We ran r2SCAN on the (103) facet of Rh₂LaSi₂ [#139] and found that its work function φ is 3.66 eV. We ran r2SCAN on aluminium carbide [#227] and found that its mean atomic volume is 11.2 Å^3/atom. When Al4C3 (R3m) is measured, the volume is 11.39 Å³/atom (diffraction). We ran r2SCAN-D4 on CFBr3 and found that its magnitude of the lattice energy is 47.8 kJ mol⁻¹, its molar volume Vm is 79.8 cm³/mol and its ρ is 3.39 g/cm³. We ran VASP (PBE+U) on Mo(100)|CaO|MgO|MnO at −1% strain and found that its φ is 2.66 eV, its ordering energy (ΔE_ord) is 21.4 meV, its film stress is -6.84 N/m and its work of separation W_sep is 1.57 J/m2. We ran r2SCAN on Rh₇La₃Li₂ [#166] and found that its mean atomic volume is 17.7 Å^3/atom. When Ti₂Mg₂C [#164] is calculated with r2SCAN, the ρ is 3.11 g/cm³, the energy relative to competing phases is 0 meV atom⁻¹, the atomisation energy per atom is 4.53 eV/atom and the electronic DOS g(EF) is 0.46 per eV per atom. When MgAlCH [#156] (face: (0 0 1)) is calculated with r2SCAN, the mean specific surface energy of the Wulff polyhedron is 1.32 J/m2, the flatness of the minimum-surface-energy crystal shape is 1.42, the elongation of the equilibrium morphology is 1, the equilibrium crystal shape (ECS) sphericity Ψ is 0.91 and the formation energy at a particle size of 5 nm is -0.016 eV/atom. We ran r2SCAN on CaMgSi2O6 [P1] and found that its ρ is 2.98 g/cm³ and its atomisation energy per atom is 6.16 eV/atom. In experiments on CaMgSi2O6 (diopside, C2/c), the density is 3.22 g/cm³ (single crystal, natural crystal with microfractures). When the (001) facet of PdBaGe₃ [#107] is calculated with r2SCAN+rVV10, the γ_surf is 1.09 J/m2. We ran our DFT code (PBEsol) on In2O3: In2O3 with 2 F and 1 H added, in charge state −1, structure f12803 and found that its ΔE vs. initial structure is 0.06 eV. When a 1.05 µm, 1×10¹⁵ cm⁻³ doped GeSi layer is calculated with VASP (mBJ), the VBR is 31.4 V, the v_drift of electrons at breakdown is 0.781 10⁷ cm/s and the field at which the hole ionization coefficient β equals 10⁴ cm⁻¹ is 0.316 MV/cm. We ran r2SCAN+rVV10 on IrLuPo [#216] and found that its calculated E_gap is 0.00 eV. We ran effective-mass theory with HSE06 parameters and dopant level on +0.6%-strained InP with Cd doping of 1.1×10¹⁵ cm⁻³ and found that its E_bind is 39.5 meV. When Cs2AgSbBr6 double perovskite [Fm-3m] is calculated with HSE06, the calculated smallest valence-to-conduction band separation at the same k-point is 2.66 eV. We ran VASP (PBEsol with hybrid band edges) on GaAs grown in a hydrogen ambient (10^−1 bar, 720 °C, anion share 0.5) with Zn at a doping level of 10^17.85 cm⁻³ and given a post-growth anneal at 400 °C (remark: in holes, at the solubility limit) and found that its log₁₀ of the upper limit on doping in cm⁻³ is 19.72. When tin monophosphide [#107] is calculated with r2SCAN, the mean atomic volume is 22.4 Å^3/atom. When SH-terminated Si(111) is calculated with PBEsol (remark: counted from the hydrogen-terminated face), the induced surface stress is -0.0129 N/m. We ran our DFT code (r2SCAN) on cadmium-doped GaSe with a dopant concentration of 10^17.4 cm⁻³, grown at 900 °C with anion share 0.98 and a hydrogen partial pressure of 10^−2.5 bar (remark: in holes, at the solubility limit) and found that its log₁₀ of the upper limit on doping in cm⁻³ is 17.52. When Hf₂Te [#129] is calculated with r2SCAN, the mean atomic volume is 25.4 Å^3/atom. We ran HSE06 on Cs3InI4 [R3m] and found that its calculated smallest valence-to-conduction band separation at the same k-point is 3.55 eV. When HfO2: the (−111) surface of monoclinic HfO2 with 3 F, 1 O and 2 H added, structure 5a9b9e is calculated with r2SCAN, the ΔE vs. initial structure is -4.18 eV. We ran PBE on the (311) facet of aluminum and found that its work function φ is 4.17 eV. Experimentally, Al (Fm-3m) has a work function of 4.26 eV. When the (10-11) facet of PtLi [#187] is calculated with r2SCAN, the γ_surf is 1.42 J/m2. When ZnK₂SiO₄ [#82] is calculated with r2SCAN, the magnetization M is 0.00 μB/atom. We ran r2SCAN+U on 2H-barium nickelate and found that its ΔEf is -1.88 eV/atom. When In3TaSe4 [I-43m] is calculated with r2SCAN+rVV10, the ΔEf is -0.53 eV/atom. We ran r2SCAN+rVV10 on CaCs₂H₄ [#139] and found that its ΔEf is -0.48 eV/atom. We ran HSE06 on GaAl3O6 [R3] and found that its calculated E_gap is 6.84 eV. As measured, GaAl3O6 (alloy, R-3c) has a band gap of 7.88 eV (film, XPS energy-loss onset). When GaN:Sr is calculated with VASP (PBE+U), the defect level (VBM = 0) is 0.9905 eV, the PL energy is 1.82 eV and the radiative capture coefficient for electrons is 0.101 10⁻¹³ cm³/s. We ran r2SCAN on RhPdTe₂ [#164] and found that its ρ is 9.20 g/cm³, its energy relative to competing phases is 52 meV atom⁻¹, its atomisation energy per atom is 3.88 eV/atom and its electronic DOS g(EF) is 0.54 per eV per atom. When S–Ga in 10 µm of silicon, doped to 2e14 cm⁻³ is calculated with VASP (PBE, full mesh), the energy of the first level with respect to the valence band maximum (VBM) is 0.791 eV, the last defect level's depth below Ec is 0.363 eV and the common logarithm of the dark current is -17.8 A/cm². We ran r2SCAN on NpO₃F [#71] and found that its mean atomic volume is 15.4 Å^3/atom.